First-principles data

SnO2 (space group I-4) / r2SCAN+D3(BJ) / theoretical direct band gap: 2.735 eV [measured: SnO2 (rutile, P42/mnm): band gap = 3.5 eV]
indium(III) arsenide (InAs), +1% (001) biaxial strain / GFN1-xTB (tight binding) / atomic volume: 28 Å³/atom [measured: unstrained InAs (F-43m): volume = 27.79 Å³/atom (diffraction)]
YSc$_2$InN$_4$ (space group I$\bar{4}$m2), under uniaxial strain of -3% in the [001] direction, other dimensions fixed / DFT-PBEsol / theoretical energy gap: 0.5 eV
ordered W$_{0.5}$Mo$_{0.5}$S$_{1.5}$Se$_{0.5}$ (space group P3m1), +1.5% (0001) biaxial strain / PBE+D3(BJ) / static k value: 13